GFN1-xTB (tight binding) run on 3C-SiC (F-43m), +2% uniaxial strain along [001] finished: V/N = 11 Å³ per atom; vs measured: unstrained SiC (F-43m): volume 10.35 Å³/atom (diffraction)
SevenNet-l3i5 (machine-learned potential) run on NbSi5C5Sn (Pm) (remark: without LO-TO splitting) finished: ω_max(Γ) = 879 cm⁻¹
DFT-r2SCAN run on LiNa2KO2 (I4mm) (remark: doubtful) finished: direction-averaged hole mass mh (harmonic mean) = 2.732 m_e
GW (G0W0 from PBE) run on ZrSi2O6 (C2), +2% uniaxial strain parallel to [100] finished: theoretical direct gap Eg,dir = 7.660 eV
HSE06@PBE run on KRbAs2F12 (P-1), using the CsKAs2F12 cell parameters finished: theoretical direct gap Eg,dir = 7.727 eV
PET-MAD-S 1.6+D3(BJ) (machine-learned potential) run on Al2CdGeO6 (R3), sheared by +1.5% between the [1-100] and [11-20] axes finished: strain-induced change in total energy = 0.810 meV/atom, tangential stress = 1.806 GPa
DFT-PBEsol run on Sn2PdCu2Ag3 (R3m) finished: V/N = 16 Å³ per atom
DFT-PBE run on Hf2PbBaO6 (P4/mmm) finished: CBM effective mass = 0.80 m_e
DFT-PBE run on Sn6Cu5Co (R-3), biaxially strained by -1.5% in the (0001) plane finished: V/N = 19 Å³ per atom
PET-MAD-S 1.6 (machine-learned potential) run on CaMgNF (I-4m2) finished: Voigt–Reuss–Hill shear modulus = 54.70 GPa, Young's modulus (Voigt–Reuss–Hill average) = 135.9 GPa, second-order elastic constant C11 = 178.9 GPa, second-order elastic constant C12 = 81.42 GPa, second-order elastic constant C13 = 44.61 GPa, second-order elastic constant C33 = 120.8 GPa
DFT-PBE run on wurtzite GaP (P63mc), +3.6% shear strain between [11-20] and [0001] finished: strain-induced change in total energy = 3.508 meV/atom, tangential stress = 1.498 GPa
PET-OMat-S (machine-learned potential) run on IrNiCo10 (P3m1) finished: Voigt–Reuss–Hill shear modulus = 99.43 GPa, Young's modulus (Voigt–Reuss–Hill average) = 250.4 GPa, second-order elastic constant C11 = 326.1 GPa, second-order elastic constant C12 = 118.0 GPa, second-order elastic constant C13 = 84.08 GPa, second-order elastic constant C33 = 337.5 GPa
DFT-PBEsol run on Al2SeS, freestanding sheet (remark: without LO-TO splitting) finished: ω_max(Γ) = 474 cm⁻¹
DFT-r2SCAN run on SnHf2S6, freestanding sheet finished: theoretical electronic band gap = 1.4 eV
SevenNet-l3i5+D3(BJ) (machine-learned potential) run on Ga3AlPAs3 (Cm), +1.6% biaxial strain in the (010) plane finished: V/N = 23 Å³ per atom
PET-OMat-S (machine-learned potential) run on D023 HfAl3 (I4/mmm), +1% biaxial strain in the (110) plane finished: V/N = 17 Å³ per atom
PET-OMAD-S (machine-learned potential) run on Ru4GeSi3 (R3), biaxially strained by -1% in the (0001) plane finished: V/N = 13 Å³ per atom
DFT-PBEsol run on Al2PAs (P3m1), -1.6% uniaxial strain parallel to [0001] finished: strain-induced change in total energy = 2.510 meV/atom, axial stress under uniaxial loading (tensile positive) = -2.278 GPa
DFT-PBE run on BaSrTi2O6 (P4/mmm) (remark: doubtful) finished: direction-averaged hole mass mh (harmonic mean) = 1.180 m_e
PBE+U run on Al7Zn2Rh3Eu2 (Cmcm) finished: cell length a = 13.01 angstrom, unit-cell parameter b = 7.552 angstrom, c = 10.12 angstrom
revTPSS run on MgBaOS (R3m) finished: theoretical direct gap Eg,dir = 2.639 eV
DFT-PBE run on TiHfPb2O6 (P4mm) (remark: doubtful) finished: CBM effective mass = 1.05 m_e
DFT-PBEsol run on K2GeF6 (P-3m1) (remark: without LO-TO splitting) finished: ω_max(Γ) = 582 cm⁻¹; vs measured: highest zone-centre phonon 630 cm⁻¹ (powder, Raman)
PBE+D3(BJ) run on SbNbF8 (C2/m) finished: mean distance between the niobium site and the 6 closest atoms = 1.957 angstrom
rev-vdW-DF2 run on Sn3BaO4 (Cm) finished: mean distance between the barium site and the 4 closest atoms = 2.576 angstrom
PET-OMAD-S (machine-learned potential) run on Zn5CdS3Te3 (P3m1) finished: second-order elastic constant C44 = 18.81 GPa, isotropic Poisson ratio (VRH) = 0.315, polycrystalline longitudinal sound velocity = 4.061 km/s, transverse elastic wave velocity in the polycrystal = 2.110 km/s, elastic-constant Debye temperature TD = 242.7 K
DFT-PBE run on Rb3SbSe4 (I-42m) finished: crystallographic density Dx = 2.965 g cm⁻³, average distance from each atom to its closest neighbor = 2.860 angstrom, cell length a = 7.589 angstrom, c = 13.50 angstrom, mean distance between the antimony site and the 4 closest atoms = 2.507 angstrom
DFT-PBE run on cubic perovskite TiBaO3, +3% equibiaxial strain in (110), other strain components zero finished: theoretical direct gap Eg,dir = 1.718 eV; vs measured: unstrained TiBaO3 (Pm-3m): band gap 3.41 eV (thermal gap from high-temperature equilibrium conductivity (above 600 C), conductivity minimum vs PO2)
DFT-PBEsol run on AuPd2 (Immm) finished: lowest zone-centre optic mode frequency (negative when imaginary) = 105.2 cm⁻¹
DFT-PBE run on FeMn2Te3 (R32), biaxially strained by -0.75% in the (0001) plane finished: magnetic moment per atom = 1.6 μB per atom
DFT-PBE run on V5P4Br4 (Cm) finished: cell length a = 12.02 angstrom, unit-cell parameter b = 6.754 angstrom, c = 8.433 angstrom, crystallographic density Dx = 4.730 g cm⁻³, average distance from each atom to its closest neighbor = 2.396 angstrom, β angle of the conventional unit cell = 134.3 °
DFT (LDA) run on In3GaP4 (I-43m) finished: enthalpy of formation = 0.1 eV/atom